First-principles data

Calculations on gray antimony (Sb) with GGA-PBE yield a volume of 31.8 Å³ per atom. Experiment gives it a volume of 29.99 Å³/atom (78 K, diffraction).